Calculated properties

Crystal; Symmetry; Case; Theory; Calculated smallest direct gap [eV]; measured
ZrPtS4; P2/m; on the lattice of TiPtS4; GLLB-SC; 0.935; -
SrTiO₃; P6₃/mmc; ε_biax = +3.6% in the (0001) plane; DFT (LDA); 1.515; unstrained SrTiO3 (cubic perovskite, Pm-3m): smallest direct gap = 3.77 eV (single crystal, 300 K, spectroscopic ellipsometry)
Zn₆S₃SeTe₂; P3m1; -; HSE06@PBE; 1.234; -
double perovskite Ba₂MgWO₆; Fm3̄m; -3% axial strain in the [001] direction; PBE0@PBE; 5.371; -